Simulation summary

Crystal, Symmetry, System, Method, Volume per atom [Å^3/atom], experiment
In₄Al₄NAs₇, #160, -, DFT-HSE06, 24, -
In₂CoNiSb₂, #160, -1% biaxial strain in the (10-10) plane, DFT-PBEsol, 19, -
Mg₄ZrAg, #123, -, SCAN+rVV10, 20, -
FeNi2Te4, C2/m, +3% biaxial strain in the (001) plane, CHGNet 0.3.0 (machine-learned potential), 21, -
chalcopyrite ZnGeN₂, -, -, DFT-r2SCAN, 11, ZnGeN2 (Pna21): volume = 11.40 Å³/atom (diffraction)
ordered Zr₀.₅Hf₀.₅N, #187, -, DFT (LDA), 11, -
Ga₂AlN₂As, #156, at 2 GPa, PET-MAD-S 1.6 (machine-learned potential), 14, -
La₂CrMoO₈, #5, +2% uniaxial strain along [001], DFT-r2SCAN, 14, -
MgHfPtZn, #216, at 15 GPa, DFT-PBEsol, 15, -
Mg₂PdAg, #123, -, DFT-PBEsol, 17, -
Pd₂CuSn₄, #166, at 3 GPa, PET-OMAD-S (machine-learned potential), 20, -
K2PBr5, C2, -, DFT-r2SCAN, 40, -
SnPb4SeTe4, C2/m, +1% uniaxial strain along [001], DFT-r2SCAN, 33, -
RbLi₂BiBr₃Cl₃, #1, +0.5% biaxial strain in the (100) plane, DFT-PBEsol, 32, -
GeSi6C, P3m1, +1.5% biaxial strain in the (0001) plane, DFT-r2SCAN, 18, -
Y₃Ru₂In, #123, -, DFT-PBEsol, 21, -
HfO₂, #12, -, AM05, 14, HfO2 (P21/c): volume = 11.53 Å³/atom (diffraction)
InN, #216, -, DFT (LDA), 15, InN (P63mc): volume = 15.39 Å³/atom (diffraction)
rock-salt TiN, Fm-3m, +1% biaxial strain in the (001) plane, DFT (LDA), 9, unstrained TiN (Fm-3m): volume = 9.51 Å³/atom (diffraction)
ordered Ge₀.₈Sn₀.₂, #12, -, DFT-r2SCAN, 25, -
ordered Mg₀.₅Hg₀.₅SnAs₂, #82, -, MACE-MPA-0 (machine-learned potential), 29, -
LaYIn₂O₆, #31, -, DFT-r2SCAN, 14, -
Ge₃Si₂C, #156, -1% biaxial strain in the (10-10) plane, DFT (LDA), 18, -
ordered GaAs₀.₇₅P₀.₂₅, #215, -, r2SCAN+D3(BJ), 22, -
B₃N₂P, #119, at 5 GPa, PET-OMat-S (machine-learned potential), 8, -
InAlSe2, C2/c, -, SG4, 24, -
ordered Rb₂S₀.₅Se₀.₅, #123, -, MS2, 41, -
LiKSO₄, #82, -, DFT-r2SCAN, 16, LiKSO4 (P63): volume = 14.12 Å³/atom (diffraction)
Sn₃P₄, #215, -, DFT-r2SCAN, 25, -
γ-LiBO₂, -, -, SOGGA, 7, LiBO2 (P21/c): volume = 9.26 Å³/atom (diffraction)
In2Ga2SbAs3, P3m1, -, DFT (LDA), 26, -
HRhS₂, #31, -, vdW-DF-cx, 16, -